compound  symmetry  theory  mean atomic volume [Å³/atom]  experiment
Y3Zn7Ga4  C2/m  r2SCAN  17.7  -
LaY3Bi8Ta4O28  P2/m  r²SCANh  14.6  -
AgMg2AlSe4  I-42m  r²SCAN+rVV10  25.2  -
Ag2GeS3  Cmc21  HSE06  22.7  volume = 22.06 Å³/atom (diffraction)
AgFe(SeO3)2  Pna21  r²SCAN+U  14.1  volume = 13.95 Å³/atom (diffraction)
orthorhombic Pr$_{4}$ZnSi$_{3}$  #25  r2SCAN  25.3  -
Ca3Co4Ga4  I-43m  r2SCAN  18.2  -
heterogenite (cobalt oxide hydroxide)  #166  r2SCAN  7.6  CoO2H (P63/mmc): volume = 7.77 Å³/atom (diffraction)
triclinic Ba$_{4}$LuAu$_{7}$F$_{32}$  #1  r2SCAN  16.6  -
scheelite-type thorium germanate  -  r2SCAN  12.8  ThGeO4 (I41/amd): volume = 14.24 Å³/atom (diffraction)
pyrite-type zinc diselenide  -  r²SCAN+rVV10  20.6  -
tetragonal Li$_{10}$Mg$_{4}$O$_{9}$  #137  r2SCAN  9.5  -